Task: estimate the PBEsol result for zincblende gallium(III) nitride.
Answer: lattice parameter a 4.498 Å, D_calc 6.109 g/cm^3 and mean nearest-neighbour (NN) spacing 1.948 Å
In the lab, it shows a = 4.52 Å (3C, 298 K) and a density of 6.095 g/cm³ (zincblende).

Task: estimate the PBEsol result for Sn2Ge3SiN8 [Cm] (+1.2% uniaxial strain along [001]).
Answer: lattice parameter a 10.29 Å, cell length b 5.947 Å, lattice parameter c 6.074 Å, D_calc 6.520 g/cm^3, mean nearest-neighbour (NN) spacing 1.949 Å and minimum first-shell coordination distance d_min of N 1.900 Å

Task: estimate the PBE result for the Ag-Cu-Ni-Sn compound AgCuNiSn [Pmn2_1].
Answer: lattice parameter a 4.455 Å, cell length b 4.646 Å, lattice parameter c 5.980 Å, D_calc 9.361 g/cm^3 and mean nearest-neighbour (NN) spacing 2.681 Å

Q: What does r2SCAN give for CdZnSi2O6 [R3]?
A: The lattice parameter a is 4.831 Å, the lattice parameter c is 14.55 Å, the D_calc is 5.588 g/cm^3, the mean nearest-neighbour (NN) spacing is 1.837 Å, the minimum first-shell coordination distance d_min of Si is 1.753 Å and the maximum distance from Si to its first-shell neighbors is 1.855 Å.

Q: What does r2SCAN give for copper aluminum titanium oxide (CuAlTi2O6) [R3] ((0001)-plane biaxial strain: +1.2%)?
A: The lattice parameter a is 5.074 Å, the lattice parameter c is 13.35 Å, the D_calc is 4.724 g/cm^3, the mean nearest-neighbour (NN) spacing is 1.909 Å, the minimum first-shell coordination distance d_min of Al is 1.900 Å and the maximum distance from Al to its first-shell neighbors is 1.981 Å.

Task: estimate the PBEsol result for siderite (FeCO3) [R-3c] (no spin).
Answer: lattice parameter a 4.470 Å, lattice parameter c 13.81 Å, D_calc 4.829 g/cm^3 and mean nearest-neighbour (NN) spacing 1.432 Å
In experiments on FeCO3 (siderite, R-3c), the density is 3.85 g/cm³ (specific gravity). In experiments on FeCO3 (siderite, calcite type, R-3c), a = 4.689, c = 15.373 Å.

Q: What does PBEsol give for chromium titanium hafnium nitride (CrTiHfN3) [P3m1] (uniaxial [0001] strain of +2.4%)?
A: The lattice parameter a is 3.046 Å, the lattice parameter c is 7.321 Å, the D_calc is 9.043 g/cm^3, the mean nearest-neighbour (NN) spacing is 2.116 Å, the minimum first-shell coordination distance d_min of Cr is 2.055 Å and the maximum distance from Cr to its first-shell neighbors is 2.109 Å.

Task: estimate the r2SCAN+D3(BJ) result for Ga8Se5S3 [P3m1].
Answer: lattice parameter a 3.689 Å, lattice parameter c 31.80 Å, D_calc 4.647 g/cm^3, mean nearest-neighbour (NN) spacing 2.405 Å, minimum first-shell coordination distance d_min of Se 2.436 Å and maximum distance from Se to its first-shell neighbors 2.437 Å

Task: estimate the r2SCAN result for T2-Mo5B2Si ((001)-plane biaxial strain: -2.4%).
Answer: lattice parameter a 5.877 Å, lattice parameter c 11.36 Å, D_calc 8.963 g/cm^3, mean nearest-neighbour (NN) spacing 2.250 Å, minimum first-shell coordination distance d_min of B 1.939 Å and maximum distance from B to its first-shell neighbors 2.392 Å
Measurements on unstrained Mo5B2Si (I4/mcm) find a = 6.027, c = 11.067 Å. Measurements on unstrained Mo5B2Si (T2, tetragonal D8, I4/mcm) find a density of 8.8 g/cm³.

Task: estimate the PBE result for L12 LaPb3.
Answer: lattice parameter a 4.978 Å, D_calc 10.24 g/cm^3 and mean nearest-neighbour (NN) spacing 3.520 Å
Measurements on it find a = 4.893 Å (cubic).

Task: estimate the PBE result for the Cu-Cd-Sn compound Cu2CdSn [P-6m2].
Answer: lattice parameter a 4.202 Å, lattice parameter c 5.003 Å, D_calc 7.775 g/cm^3, mean nearest-neighbour (NN) spacing 2.612 Å, minimum first-shell coordination distance d_min of Sn 2.728 Å and maximum distance from Sn to its first-shell neighbors 2.728 Å

Q: What does PBE give for Ru2Co2Cu3Al7 [P4mm] (at 6 GPa)?
A: The lattice parameter a is 2.934 Å, the lattice parameter c is 20.32 Å, the D_calc is 6.640 g/cm^3, the mean nearest-neighbour (NN) spacing is 2.510 Å, the minimum first-shell coordination distance d_min of Al is 2.439 Å and the maximum distance from Al to its first-shell neighbors is 2.998 Å.

Q: What does PBE give for gallium aluminum nitride (GaAlN2) [P3m1] (uniaxial [0001] strain of -0.75%)?
A: The lattice parameter a is 3.178 Å, the lattice parameter c is 5.108 Å, the D_calc is 4.636 g/cm^3, the mean nearest-neighbour (NN) spacing is 1.919 Å, the minimum first-shell coordination distance d_min of N is 1.903 Å and the maximum distance from N to its first-shell neighbors is 1.978 Å.

Task: estimate the PBEsol result for ScTaGa2As2 [F222].
Answer: lattice parameter a 5.087 Å, cell length b 8.762 Å, lattice parameter c 8.960 Å, D_calc 8.568 g/cm^3 and mean nearest-neighbour (NN) spacing 2.670 Å

Q: What does PBE give for hafnium tin silicide (HfSnSi) [Fdd2] (external pressure of 1.5 GPa)?
A: The lattice parameter a is 5.394 Å, the cell length b is 9.411 Å, the lattice parameter c is 9.076 Å, the D_calc is 9.379 g/cm^3, the mean nearest-neighbour (NN) spacing is 2.797 Å and the average Sn-site bond length (14 nearest neighbors) is 3.135 Å.

Task: estimate the PBE result for strontium calcium titanium oxide (SrCaTi2O6) [P4/mmm] (external pressure of 2.5 GPa).
Answer: lattice parameter a 3.893 Å, lattice parameter c 7.783 Å, D_calc 4.496 g/cm^3, mean nearest-neighbour (NN) spacing 2.099 Å, minimum first-shell coordination distance d_min of O 1.921 Å and maximum distance from O to its first-shell neighbors 1.971 Å

Task: estimate the PBEsol result for W2MoO9 [Cmmm] (-2.4% uniaxial strain along [010]).
Answer: lattice parameter a 7.449 Å, cell length b 12.49 Å, lattice parameter c 3.807 Å, D_calc 5.697 g/cm^3, mean nearest-neighbour (NN) spacing 1.890 Å and minimum first-shell coordination distance d_min of W 1.882 Å

Task: estimate the PBEsol result for TiTaAl2 [Amm2].
Answer: lattice parameter a 2.801 Å, cell length b 5.598 Å, lattice parameter c 24.60 Å, D_calc 7.303 g/cm^3, mean nearest-neighbour (NN) spacing 2.796 Å and minimum first-shell coordination distance d_min of Al 2.784 Å

Task: estimate the PBE result for indium aluminum phosphide (In3Al2P5) [R3m] ((0001)-plane biaxial strain: +2.4%).
Answer: lattice parameter a 4.179 Å, lattice parameter c 49.46 Å, D_calc 3.685 g/cm^3, mean nearest-neighbour (NN) spacing 2.477 Å, minimum first-shell coordination distance d_min of In 2.568 Å and maximum distance from In to its first-shell neighbors 2.591 Å

Q: What does PBEsol give for the Fe-Co-Ni compound FeCo2Ni [C2/m]?
A: The lattice parameter a is 4.803 Å, the cell length b is 7.997 Å, the lattice parameter c is 2.395 Å, the D_calc is 9.022 g/cm^3, the mean nearest-neighbour (NN) spacing is 2.395 Å and the β (conventional cell) is 111.6 degrees.

Q: What does PBE give for ZnGeN2 (zinc germanium nitride) [P2_1/c] (uniaxial [100] strain of +1%)?
A: The lattice parameter a is 5.610 Å, the cell length b is 6.432 Å, the lattice parameter c is 5.520 Å, the D_calc is 5.537 g/cm^3, the mean nearest-neighbour (NN) spacing is 1.911 Å and the minimum first-shell coordination distance d_min of Zn is 2.006 Å.

Q: What does r2SCAN give for ZrTi3Si3Ge [Pm]?
A: The lattice parameter a is 5.123 Å, the cell length b is 3.656 Å, the lattice parameter c is 7.223 Å, the D_calc is 5.136 g/cm^3, the mean nearest-neighbour (NN) spacing is 2.522 Å and the β (conventional cell) is 110.6 degrees.

Q: What does PBEsol give for magnesium zirconium titanium oxide (Mg4ZrTiO8) [C2/m] (uniaxial [001] strain of +3%)?
A: The lattice parameter a is 10.50 Å, the cell length b is 5.988 Å, the lattice parameter c is 6.317 Å, the D_calc is 3.798 g/cm^3, the mean nearest-neighbour (NN) spacing is 1.996 Å and the minimum first-shell coordination distance d_min of O is 1.936 Å.

Task: estimate the PBE result for silver copper oxide (AgCuO) [Cmme] (uniaxial [001] strain of +2.4%).
Answer: lattice parameter a 6.021 Å, cell length b 7.428 Å, lattice parameter c 4.246 Å, D_calc 6.555 g/cm^3, mean nearest-neighbour (NN) spacing 1.936 Å and minimum first-shell coordination distance d_min of Cu 1.829 Å

Q: What does PBEsol give for Li2MnO2F [Cc] ((001)-plane biaxial strain: +1%)?
A: The lattice parameter a is 5.113 Å, the cell length b is 8.828 Å, the lattice parameter c is 5.043 Å, the D_calc is 3.742 g/cm^3, the mean nearest-neighbour (NN) spacing is 1.944 Å and the minimum first-shell coordination distance d_min of O is 1.895 Å.

Q: What does PBEsol give for the Fe-Co-Pt compound Fe2Co3Pt [Cmmm] ((100)-plane biaxial strain: +0.8%)?
A: The lattice parameter a is 4.082 Å, the cell length b is 12.26 Å, the lattice parameter c is 2.826 Å, the D_calc is 11.36 g/cm^3, the mean nearest-neighbour (NN) spacing is 2.425 Å and the minimum first-shell coordination distance d_min of Pt is 2.482 Å.

Task: estimate the PBE+U result for rubidium chromium oxide (RbCr8O16) [P-1].
Answer: lattice parameter a 5.966 Å, cell length b 7.226 Å and lattice parameter c 7.228 Å

Q: What does PBEsol give for Pt4GeSi [P-6m2] (external pressure of 6 GPa)?
A: The lattice parameter a is 4.132 Å, the lattice parameter c is 5.887 Å, the D_calc is 16.80 g/cm^3, the mean nearest-neighbour (NN) spacing is 2.520 Å and the avg. 1NN shell distance (Pt site) is 2.776 Å.

Task: estimate the PBEsol result for the Mn-Fe-Pt-Ni compound MnFePtNi [P4mm].
Answer: lattice parameter a 2.678 Å, lattice parameter c 7.045 Å, D_calc 11.98 g/cm^3 and mean nearest-neighbour (NN) spacing 2.535 Å

Q: What does PBE give for a sheet of MnFeP2Te6 (remark: doubtful)?
A: The lattice parameter a is 6.829 Å, the mean nearest-neighbour (NN) spacing is 2.522 Å and the vertical distance between the top and bottom atoms is 3.152 Å.

Q: What does PBE give for Sr3MgNb2O9 [P-3m1] (-0.5% uniaxial strain along [11-20])?
A: The lattice parameter a is 5.703 Å, the lattice parameter c is 7.012 Å, the D_calc is 5.203 g/cm^3, the mean nearest-neighbour (NN) spacing is 2.143 Å, the minimum first-shell coordination distance d_min of Sr is 2.831 Å and the maximum distance from Sr to its first-shell neighbors is 2.894 Å.
When unstrained Sr3MgNb2O9 (P-3m1) is measured, a = 5.681, c = 6.942 Å (powder X-ray diffraction). When unstrained Sr3MgNb2O9 (hexagonal perovskite, P-3m1) is measured, the density is 5.378 g/cm³ (ceramic, X-ray density).

Task: estimate the PBE result for barium tin titanium oxide (Ba3SnTi2O9) [P4/mmm] (uniaxial [001] strain of -1.6%).
Answer: lattice parameter a 4.109 Å, lattice parameter c 12.03 Å, D_calc 6.297 g/cm^3, mean nearest-neighbour (NN) spacing 2.178 Å, minimum first-shell coordination distance d_min of Sn 2.055 Å and maximum distance from Sn to its first-shell neighbors 2.102 Å